| compound | space group | system | method | result | expt. |
|---|---|---|---|---|---|
| ordered Sn$_{2}$PbSe$_{1.5}$Te$_{1.5}$ | P2/m, no. 10 | 4 GPa | PET-MAD-S 1.6 (machine-learned potential) | average volume per atom 29 Å³/atom | - |
| 3C-gallium(III) phosphide | - | - | GFN1-xTB (tight binding) | Voigt–Reuss–Hill shear modulus 39.30 GPa; aggregate Young's modulus Y (VRH) 99.01 GPa; second-order elastic constant C$_{11}$ 105.3 GPa; second-order elastic constant C$_{12}$ 50.27 GPa; second-order elastic constant C$_{44}$ 49.90 GPa; ν (Hill average) 0.260 | shear modulus = 56.5 GPa, Young's modulus = 140 GPa, C11 = 141.2 GPa (single crystal, 300 K), C12 = 62 GPa (cubic), C44 = 70.3 GPa (quoted from Yogurtcu et al. 1981), Poisson's ratio = 0.244 (isotropic average of measured elastic constants) |